First-principles data

Li$_4$NI (P4/nmm) by LAK -> m$_h$* (harmonic average over directions) 1.035 mₑ
full-Heusler Co$_2$FeAl by optB88-vdW -> atomic volume 11.5 Å^3/atom
LaPtBiO$_6$ (P312) by GGA-PBEsol -> low-frequency dielectric constant 15.9
ordered AlP$_{0.6}$Sb$_{0.4}$ (Imm2) by SOGGA11 (remark: doubtful: it includes the strain energy of another functional's geometry) -> formation enthalpy -0.51 eV/atom
ordered Hf$_{0.5}$Zr$_{0.5}$PtGa$_2$ (Amm2) by GGA-PBEsol -> formation enthalpy -0.79 eV/atom
Sc$_3$AlO (Pm$\bar{3}$m) by GGA-PBEsol (remark: without LO-TO splitting) -> highest Γ-point phonon frequency 508 cm⁻¹
27R-SiC (R3m), -1.6% biaxial strain in the (0001) plane by r²SCAN -> atomic volume 10.0 Å^3/atom; vs expt.: unstrained SiC (27-layer polytype, R3m): volume 10.34 Å³/atom (diffraction)
Ti5Pd (P4/mmm) by HSE (remark: doubtful: it includes the strain energy of another functional's geometry) -> formation enthalpy -0.20 eV/atom
Sc$_6$AlN$_7$ (R$\bar{3}$) by GGA-PBEsol -> atomic volume 10.8 Å^3/atom
manganese carbodiimide (P$\bar{6}$m2) by PET-OMat-S (machine-learned potential) -> Hill-averaged shear modulus G$_H$ 44.83 GPa, Young's modulus (Voigt–Reuss–Hill average) 119.2 GPa, highest Γ-point phonon frequency of the simulation cell 2109 cm⁻¹, ν$_H$ 0.329, longitudinal acoustic velocity (polycrystalline average) 7.220 km/s, isotropic aggregate V$_S$ 3.644 km/s
monoclinic GaTe (C2/m), +4.5% uniaxial strain along [010] by rVV10 -> elastic strain energy 9.369 meV/atom, uniaxial stress (+ tensile, − compressive) 2.050 GPa
ordered Zr$_{0.5}$Ti$_{0.5}$PtSi (P$\bar{4}$m2), under biaxial strain of -4.5% in the (001) plane, other dimensions fixed by GGA-PBEsol -> elastic strain energy 96.16 meV/atom, mean biaxial stress (tension positive) -21.32 GPa